MnCo3Ni (R3m) by PET-OMat-S (machine-learned potential) => c44 86.65 GPa, ν_VRH 0.214, longitudinal acoustic velocity (polycrystalline average) 5.505 km/s, aggregate shear-wave velocity VS 3.321 km/s, Debye temperature derived from elastic moduli 493.9 K
Nb2FeGe4 (Cmcm) by DFT-PBE => cell length a 3.689 angstrom, b 33.09 angstrom, cell length c 3.710 angstrom
Ta2CSi (Pmmn) by DFT-PBE => E_form -0.34 eV/atom
epsilon-InSe (P-6m2), -2% biaxial strain in the (0001) plane by PBE+D3(BJ) => cell length a 3.944 angstrom, cell length c 16.80 angstrom, D_calc 5.688 g/cm^3, mean nearest-neighbour distance 2.637 angstrom, d_min(In–first shell) 2.637 angstrom, first-shell In bond distance (max.) 2.777 angstrom [lab value: unstrained InSe (P-6m2): a = 4.005, c = 16.64 Å (X-ray diffraction); unstrained InSe (phase not stated): density = 5.55 g/cm³]
NaCrTeS4 (P2/m), [010] axis strained uniaxially by -3% by DFT-PBE => cell length a 6.457 angstrom, b 3.584 angstrom, cell length c 7.307 angstrom, D_calc 3.340 g/cm^3, mean nearest-neighbour distance 2.525 angstrom, d_min(S–first shell) 2.433 angstrom
cubic perovskite lanthanum aluminium oxide by optB86b-vdW => calculated bandgap 3.58 eV [lab value: LaAlO3 (R-3c): band gap = 5.6 eV (single crystal, optical measurement)]
MoLi7 (Fm-3m) by WC => net spin moment 0.41 μB per atom
PbAl2HfO6 (R32) by DFT-PBEsol => E_form -2.64 eV/atom
LuGaO3 (Cm) by DFT-PBEsol => static dielectric constant ε0 7.7
Ca2AlBiO6 (Fm-3m), at the lattice parameters of Sr2AlBiO6 by rSCAN => calculated bandgap 0.76 eV
BVC2 (P3m1) by DFT-r2SCAN => E_form 0.35 eV/atom
ordered PbS0.5Se0.5 (R-3m), P = 0.5 GPa by DFT-PBEsol => V/N 26.7 Å3/atom
HfZrSnSe6 (P3m1) by DFT (LDA) => calculated direct gap Eg,dir 0.901 eV
Fe2CoNiB2 (Pma2) by DFT-PBEsol => calculated bandgap 0.00 eV
LiLaTiO4 (P4/nmm), (001)-plane biaxial strain: -0.75% by DFT-HSE06 => calculated direct gap Eg,dir 4.047 eV
CoNiAl2 (P4/mmm), at the lattice parameters of CoPtAl2 by optB86b-vdW => net spin moment 0.16 μB per atom
HfTaMoC3 (P-3m1), P-3m1-ordered, unlike-pair fraction 33% by DFT-r2SCAN => E_form -0.63 eV/atom
SrMnGe2O7 (Cmcm) by DFT-r2SCAN => net spin moment 0.00 μB per atom
AlI3O9 (P63) by DFT-r2SCAN (remark: without LO-TO splitting) => highest phonon wavenumber at q = 0 (without LO–TO splitting) 841 1/cm
YLiOSe (P3m1), at the lattice parameters of YLiOTe by DFT-PBE => mean nearest-neighbour distance 2.276 angstrom, average distance from the Se site to its 3 nearest neighbors 2.432 angstrom
cadmium diiodide (CdI2), 2D form by DFT (LDA) => directional harmonic mean hole mass ⟨1/mh*⟩⁻¹ 0.781 mₑ, mean 2D Young's modulus 28.18 N/m
Se (P3121) by DFT-PBE (remark: doubtful: it relaxed to a cell whose proportions differ from the given one's by over 8%) => c44 22.86 GPa, ν_VRH 0.240, longitudinal acoustic velocity (polycrystalline average) 2.704 km/s, aggregate shear-wave velocity VS 1.582 km/s, Debye temperature derived from elastic moduli 171.6 K [lab value: Se (amorphous): Poisson's ratio = 0.327 (derived from measured elastic constants), longitudinal speed of sound = 1.84 km/s (290 K), transverse speed of sound = 0.96 km/s (290 K); Se (phase not stated): Debye temperature = 150 K (low-temperature value)]
RuCoSi4 (R-3m) by DFT-r2SCAN (remark: doubtful: it includes the strain energy of another functional's geometry) => E_form -0.33 eV/atom
ordered Ti0.5Zr0.5S2 (P-3m1) by CHGNet 0.3.0+D3(BJ) (machine-learned potential) => V/N 20.5 Å3/atom
iron platinum (FePt) (R-3m) by DFT-PBE => net spin moment 1.59 μB per atom [lab value: FePt (L1_0, P4/mmm): saturation moment per atom = 1.7 μB (approximate value, magnetometry)]
SnBi (I-4m2), biaxially strained by +3.6% in the (100) plane, cell otherwise fixed by DFT-r2SCAN (remark: without LO-TO splitting) => highest phonon wavenumber at q = 0 (without LO–TO splitting) 70 1/cm
KNaSe (Pnma) by DFT-PBEsol (remark: without LO-TO splitting) => highest phonon wavenumber at q = 0 (without LO–TO splitting) 192 1/cm
In4Al4P4Sb3As (R3m), (0001)-plane biaxial strain: +1% by HSE06@PBE => calculated bandgap 0.73 eV
Zr3C (P6322) by SevenNet-l3i5 (machine-learned potential) => V/N 19.3 Å3/atom
MgGeSb2 (Pna21) by PET-OMat-S+D3(BJ) (machine-learned potential) => V/N 31.2 Å3/atom
Na2NiO2 (Cmc21) by vdW-DF-cx => calculated direct gap Eg,dir 1.034 eV
PdAu2InSn (P3m1), at the lattice parameters of CoAu2InSn by DFT-PBEsol => density of states within about 0.2 eV of the Fermi energy 0.329 states/eV per atom